DFT results

Crystal & Space group & lab value & Method & Shear modulus [GPa] & Young's modulus [GPa] & Poisson ratio & Density [g/cm³] & Hydrostatic bulk modulus [GPa] & Universal anisotropy index \\
\hline
intermetallic TaNb$_{2}$W$_{5}$ & I4/mmm & - & r²SCAN & 103 & 274 & 0.33 & 16.1 & 267 & 0.19 \\
elpasolite Cl$_{6}$Cs$_{2}$LiY & - & density = 3.31 g/cm³ & r2SCAN+rVV10 & 14.6 & 37.0 & 0.27 & 3.40 & 26.3 & 0.12 \\
FeIr5 & Cmmm & - & r²SCAN & 191 & 479 & 0.26 & 20.2 & 326 & 0.28 \\
RbLiHfS$_{3}$ (rubidium lithium hafnium sulfide) & Cmcm & - & r²SCAN & 28.0 & 67.7 & 0.21 & 4.45 & 35.2 & 1.4 \\
Cr$_{2}$Co$_{21}$B$_{6}$ (chromium cobalt boride) & Fm$\bar{3}$m & - & r²SCAN & 94.9 & 248 & 0.31 & 8.33 & 212 & 0.22 \\
Ni3Sn-type Al$_{3}$La & - & density = 4.12 g/cm³ (X-ray density), bulk modulus = 63 GPa (high-pressure equation of state) & r²SCAN & 41.7 & 103 & 0.24 & 4.07 & 64.4 & 1.2 \\
LaMn$_{2}$Ge$_{2}$ (lanthanum manganese germanide) & I4/mmm & - & r²SCAN & 56.1 & 136 & 0.21 & 6.63 & 79.0 & 0.12 \\
As$_{2}$O$_{9}$Sr$_{2}$V & Cc & - & r2SCAN+U & 46.2 & 119 & 0.29 & 4.74 & 91.8 & 0.77 \\
BaFe(SO4)2 & P-1 & - & r2SCAN+U & 29.4 & 71.3 & 0.21 & 3.90 & 40.9 & 0.37 \\
Sc$_{2}$Ni$_{2}$Ge (scandium nickel germanide) & Immm & - & r²SCAN & 44.9 & 120 & 0.34 & 5.94 & 123 & 1.5 \\
As$_{3}$PSe$_{3}$Y$_{8}$ & R$\bar{3}$m & - & r2SCAN+rVV10 & 48.9 & 121 & 0.24 & 5.31 & 77.1 & 0.72 \\
AuY5Te4 & I4/m, No. 87 & - & r2SCAN+rVV10 & 35.5 & 89.4 & 0.26 & 6.70 & 62.0 & 1.3 \\
Ni2Ir & Immm & - & r²SCAN & 118 & 306 & 0.30 & 14.3 & 251 & 0.68 \\
intermetallic Zr$_{2}$Pd$_{2}$Zn & P4/mbm & - & r²SCAN & 39.5 & 108 & 0.37 & 8.31 & 138 & 0.41 \\
intermetallic NaSn$_{2}$ & C2/m & - & r²SCAN & 17.5 & 43.9 & 0.25 & 4.88 & 29.4 & 0.72 \\
intermetallic Ti$_{3}$V$_{3}$Ir$_{2}$ & R32 & - & r²SCAN & 85.7 & 224 & 0.31 & 9.72 & 195 & 0.05 \\
BaO$_{7}$P$_{2}$Pd & Pnma & - & r²SCAN & 22.3 & 54.7 & 0.23 & 4.32 & 30.6 & 0.91 \\
intermetallic Sc$_{3}$Pd$_{2}$Au$_{3}$ & P$\bar{6}$2m & - & r²SCAN & 42.5 & 114 & 0.34 & 10.6 & 116 & 0.13 \\
Ti$_{2}$VGe$_{2}$ (titanium vanadium germanide) & P4/mbm & - & r²SCAN & 96.3 & 235 & 0.22 & 6.29 & 138 & 0.22 \\
C8H6O5Pb & P21/c & - & r2SCAN+rVV10 & 11.5 & 30.7 & 0.33 & 3.18 & 24.4 & 5.0 \\
La$_{3}$MnGa$_{5}$O$_{14}$ (lanthanum manganese gallium oxide) & P321 & - & r2SCAN+U & 50.7 & 136 & 0.34 & 5.83 & 145 & 0.53 \\
CaSc$_{2}$ZrO$_{6}$ (calcium scandium zirconium oxide) & R3 & - & r²SCAN & 75.7 & 197 & 0.30 & 4.21 & 159 & 0.21 \\
Ru$_{6}$ZnSi$_{5}$ (ruthenium zinc silicide) & Immm & - & r²SCAN & 117 & 307 & 0.31 & 9.04 & 270 & 0.44 \\
ZnMnSnO4 & P4122 & - & r2SCAN+U & 62.2 & 165 & 0.32 & 5.97 & 154 & 0.27 \\
Al$_{6}$Cd$_{4}$O$_{12}$Se & I$\bar{4}$3m & - & r²SCAN & 34.1 & 92.6 & 0.36 & 4.16 & 108 & 0.25 \\
Co$_{2}$FeGa$_{2}$Ir$_{2}$Mn & P$\bar{4}$m2 & - & r²SCAN & 88.9 & 234 & 0.31 & 12.2 & 210 & 1.3 \\
KNiIO6 & P312 & - & r²SCAN & 33.4 & 85.1 & 0.27 & 4.12 & 50.1 & 3.0 \\
Pr$_{3}$TaO$_{7}$ (praseodymium tantalum oxide) & Cmcm & - & r²SCAN & 78.9 & 199 & 0.26 & 7.36 & 132 & 0.33 \\
ordered InTe$_{0.75}$Se$_{0.25}$ & P2/c & - & r2SCAN+rVV10 & 16.3 & 44.2 & 0.36 & 6.73 & 51.9 & 0.27 \\
AsO$_{6}$ScZn$_{2}$ & C2/c & - & r²SCAN & 59.1 & 158 & 0.34 & 5.22 & 160 & 1.8 \\
Mg$_{2}$MnO$_{6}$Sb & P2$_{1}$/m & - & r2SCAN+U & 81.1 & 209 & 0.29 & 5.13 & 164 & 0.40 \\
ordered CaGa$_{0.5}$Al$_{3.5}$ & P4mm & - & r²SCAN & 29.7 & 76.8 & 0.29 & 2.72 & 60.9 & 0.35 \\